We ran HSE06+D3 on Ba2Ca2Cu2Ga2O6SeS (Pmma) and found that its calculated band gap is 2.2 eV. When In_Sn in Sc2Sn3Br12 (#161) is calculated with the study of a defect (r2SCAN+rVV10, against HSE06's band edges), the dopant's formation energy in mid-gap is 0.28 eV. We ran r²SCAN on Ga23Ge2As23 (#156) and found that its volume is 23 Å³ per atom. We ran r²SCAN on Ba4NiO5 (#71) and found that its net magnetic moment is 0.0 μB per atom. We ran PBEsol on V_O[0] in BaOsO3 (#221) and found that its change of the net moment by a vacancy is 0.00 μB. We ran LDA on ErNiAl4Ge2 (#166) and found that its shear modulus is 63 GPa and its Young's modulus is 157 GPa. When 6H-SiC (#186) is calculated with r2SCAN+rVV10, the formation energy is -0.3 eV per atom. Experiment gives it a formation enthalpy of -65.2 kJ/mol (6H, 298 K). When NaY6Zr2N9 (#187) is calculated with r²SCAN, the formation energy is -1.8 eV per atom. When V_Cu[0] in sulvanite-type Cu3TaTe4 (Cu-rich) is calculated with r²SCAN, the formation energy is 0.9 eV. We ran r²SCAN on Tb2ScNi2 (#148) and found that its formation energy is -0.3 eV per atom. When Bi2NiO6 (#162) is calculated with r2SCAN+U, the shear modulus is 52 GPa and the Young's modulus is 138 GPa. We ran r²SCAN on MgAl4GeN6 (P21) and found that its bulk modulus is 195 GPa. We ran r²SCAN on the (130) facet of MgCuGa2 (#63) and found that its surface energy is 0.9 J/m². When Cs2CuSbO4 (#11) is calculated with r²SCAN, the shear modulus is 6 GPa and the Young's modulus is 17 GPa. We ran LDA on Ti13Se12S14 (#164) and found that its net magnetic moment is 0.0 μB per atom. We ran r2SCAN+rVV10 on Na2Ge(OH)6 (R-3) and found that its shear modulus is 25 GPa and its Young's modulus is 62 GPa. When CaCdO2 (#227) is calculated with HSE06, the calculated band gap is 3.5 eV. Experiment gives Cd0.5Ca0.5O (alloy, Fm-3m) an optical gap of 2.83 eV. We ran r2SCAN+U on K2Ba2Ni3TeO12 (#164) and found that its volume is 14 Å³ per atom. When β-Fe2Mo3O12 is calculated with r²SCAN, the net magnetic moment is 0.0 μB per atom. When CeHf3O8 (#2) is calculated with r²SCAN, the density is 9.10 g/cm³, the energy above competing phases is 62 meV/atom and the cohesive energy is 7.53 eV/atom. When Mo2P3 (#187) is calculated with r²SCAN, the mean surface energy of the equilibrium shape is 1.83 J/m², the share of the equilibrium shape on its main form of face is 30 %, the flatness of the equilibrium shape is 1.38, the elongation of the equilibrium shape is 1, the sphericity of the equilibrium shape is 0.94 and the formation energy of a 5 nm particle is -0.381 eV per atom. When SrNiPd4Zn4 (#83) is calculated with r²SCAN, the net magnetic moment is 0.0 μB per atom. We ran PBEsol on the (30-31) facet of La3Mg3Ni2Ag (#189) (no spin) and found that its work function is 3.2 eV. We ran r²SCAN on Ti3Al2Bi (#129) (remark: the magnetic order is undecided) and found that its largest atomic moment is 1.01 μB, its magnetisation is 0.00 T, its size of the spin polarisation at Fermi level is 0.00 % and its lead of parallel spins over the best other order is -2 meV per magnetic atom.